Task: estimate the MACE-MPA-0+D3(BJ) (machine-learned potential) result for RbKCdO2 [I4mm] (+3% equibiaxial strain in (001), other strain components zero).
Answer: strain energy 6.528 meV/atom and average of the two in-plane principal stresses (tension taken as positive) 1.345 GPa

Task: estimate the r2SCAN result for La3Pd2 [I4/mmm] (remark: doubtful: it relaxed to a cell whose proportions differ from the given one's by over 8%).
Answer: formation energy from the elements -0.61 eV per atom

Task: estimate the MACE-MPA-0 (machine-learned potential) result for B2O3-I (relaxed from P31).
Answer: atomic volume 10.2 Å³ per atom
As measured, it has a volume of 9.05 Å³/atom (diffraction).

Q: What does PBEsol give for LuVAsO [Pmma]?
A: The formation energy from the elements is -1.60 eV per atom.

Q: What does SevenNet-0 (machine-learned potential) give for Ba3Cr2O8 [R-3m] (+2.25% equibiaxial strain in (10-10))?
A: The strain energy is 3.261 meV/atom and the average of the two in-plane principal stresses (tension taken as positive) is 1.274 GPa.

Task: estimate the r²SCAN-L result for Mg4VO5 [I4/m] (↑↑↓).
Answer: total magnetic moment per atom 0.10 μ_B/atom

Task: estimate the TASK result for KFeSe2 [C2/c].
Answer: theoretical minimum direct band gap 1.669 eV

Task: estimate the PET-OMat-S (machine-learned potential) result for Cd2Zn4Se3Te3 [P3m1].
Answer: modulus of rigidity (Hill average) 17.52 GPa, VRH-averaged elastic modulus E 46.36 GPa, elastic constant C11 70.95 GPa, elastic constant C12 30.29 GPa, elastic constant C13 27.14 GPa and elastic constant C33 83.36 GPa

Task: estimate the HSE06+D3 result for SiCl4 [C2/c] (remark: doubtful: two programs disagree under rev-vdW-DF2).
Answer: theoretical band-gap energy 7.21 eV

Task: estimate the r2SCAN result for BaAgN [C2/c] (+2.4% strain applied along the [010] axis).
Answer: theoretical band-gap energy 0.66 eV

Task: estimate the LDA result for CrS [P63/mmc] (remark: not the ground state; doubtful: it relaxed to a cell whose proportions differ from the given one's by over 8%).
Answer: formation energy from the elements -0.62 eV per atom
When CrS (phase not stated) is measured, the formation enthalpy is -155.7 kJ/mol, or -0.8069 eV/atom (298 K).

Task: estimate the PBEsol result for ScFe2Ga4 [I4/mmm] (under 2 GPa).
Answer: electronic density of states near the Fermi level (within about 0.2 eV) 0.606 states/eV per atom, spin polarization near E_F -8.18 %, largest single-site spin moment (m_max) 1.715 μB, MAE (positive for easy axis) -0.089 meV/atom, E_MCA/V (easy axis positive) -1.026 MJ/m³ and local orbital moment on the most magnetic species 0.043 μB

Q: What does r2SCAN give for NbMoAl6 [Cmmm]?
A: The atomic volume is 15.3 Å³ per atom.

Q: What does r²SCAN-L give for Mg6Te5Se [C2/m] (+1.2% shear strain between [001] and [010]) (remark: doubtful)?
A: The conduction-band effective mass is 0.25 m_e.

Task: estimate the PBEsol result for V3SiO [Cmcm].
Answer: lowest optical-branch frequency at the BZ center (negative for an imaginary mode) 156.2 cm^-1

Q: What does PBEsol+DMFT give for Sr3V2Se7 [I4/mmm] (under 3 GPa)?
A: The maximum dynamically screened moment of a d shell in the paramagnetic state is 1.037 μB, the max. instantaneous d moment is 2.013 μB and the quasiparticle mass enhancement is 1.859.